DFT results

crystal; space group; case; theory; remark; result; experimental value
TiSi₂C₃; P6₃mc; -; r2SCAN; -; "a 3.146 Å; c-axis length 15.73 Å"; -
PtReS₂Te₂; Imm2; (110) slab, 5.1 Å thin film; PBE; -; electron work function 4.85 eV; -
Ge2SiC; Pmn21; (100) surface, 6.2 Å film; r2SCAN+SOC; -; mean density of states in a window of roughly ±0.2 eV centred on E_F 0.203 states/eV per atom; -
BiSbTe3; R3m; -; PBE+D3(BJ); -; "VRH shear modulus G 24.50 GPa; aggregate Young's modulus Y (VRH) 60.70 GPa; elastic stiffness constant C11 78.09 GPa; elastic stiffness constant C12 18.42 GPa; elastic stiffness constant C13 27.39 GPa; elastic stiffness constant C33 50.36 GPa"; -
2H-lanthanum dibromide; -; Sr on the La site, 1 in every 8 substituted; PET-OMat-S (machine-learned potential); doubtful: it includes the strain energy of another functional's geometry; substitutional energy -0.17 eV; -
Ge₃Sn₃N₈; C2; -; HSEsol; -; calculated energy gap 1.83 eV; -
Cs2KAgF6; Fm-3m; Rb substituting for K, 1 in 4; PBEsol; -; "a 9.207 Å; average distance from the impurity site to the 6 nearest atoms 2.581 Å; relative change in mean atomic volume 1.355 %"; -
AlGaP₂; P4̄m2; -; PBE; -; V/N 20.9 Å³/atom; -
TaNb3V2C6; C2/m; (100) surface, 4.6 Å film; LDA; -; electron work function 4.36 eV; -
Bi₂Ca₁₂PSb₃O₃; Fmm2; -; PBE; -; calculated energy gap 0.91 eV; -
rhombohedral barium titanate; -; -; MACE-MPA-0 (machine-learned potential); -; V/N 13.5 Å³/atom; volume = 12.84 Å³/atom (diffraction)
GST124 (GeSb₂Te₄); R3̄m; -; PET-OMat-S (machine-learned potential); -; E_form 0.01 eV atom⁻¹; formation enthalpy = -79.14 kJ/mol (layered tetradymite-like, 298 K, silver-saturated, extrapolated from 455-505 K, EMF of galvanic cells)
WSiC₂; R3m; (112̄0) slab, 9.3 Å thin film; PBE; -; "avg. NN distance r_NN 1.905 Å; slab thickness between the outermost nuclei 8.075 Å; shortest nearest-neighbor distance 1.807 Å"; -
Ga₄InSb₅; R3m; (112̄0) slab, 8.8 Å thin film; PBE+D3; doubtful: it includes the strain energy of another functional's geometry; E_surf 0.54 J/m2; -
Ge₃Si₃C₂; R3m; neutral missing Ge atom (next to 1 C), 32-atom simulation cell; PBEsol; -; mean density of states in a window of roughly ±0.4 eV centred on E_F 0.175 states/eV per atom; -
MoWO₅; Amm2; (010) slab, 3.7 Å thin film; r2SCAN; -; electron work function 4.86 eV; -
manganese disulfide (MnS₂); Pa3̄; (001) slab, 5.4 Å thin film; PBE; doubtful: it includes the strain energy of another functional's geometry; E_surf 0.64 J/m2; -
Sn₃ZrO₈; Immm; neutral missing O atom (site 1 of 3), pure-element reservoirs, 24-atom supercell; SevenNet-l3i5 (machine-learned potential); -; defect formation enthalpy ΔH_f 4.55 eV; -
zinc-blende SiGe; F-43m; (110) surface, 7.9 Å film, hydrogen-capped; PBE0@PBE; -; calculated minimum direct energy gap 2.609 eV; -
Ga₃AsSb₂; I4̄m2; neutral Li interstitial, pure-element reservoirs, 30-atom supercell; PBE; doubtful: it includes the strain energy of another functional's geometry; defect formation enthalpy ΔH_f -0.31 eV; -
SnSi4C3Ge2; Cm; neutral Si vacancy (site 3 of 4), 30-atom cell, from the pure elements; PET-OMAD-S (machine-learned potential); -; defect formation enthalpy ΔH_f 5.27 eV; -
GaIn₃Te₂Se₂; Cm; -; PET-OMat-S+D3(BJ) (machine-learned potential); -; lowest optical phonon frequency at Γ (imaginary shown as negative) 35.23 cm⁻¹; -
Ga₃CuCo; P3m1; Zn on the Co site, 1 in every 6 substituted; LDA; doubtful: it includes the strain energy of another functional's geometry; substitutional energy 1.39 eV; -
PdPtSi; I4̄m2; Ni on the Pd site, 1 in every 8 substituted; PBE; -; mean density of states in a window of roughly ±0.4 eV centred on E_F 0.423 states/eV per atom; -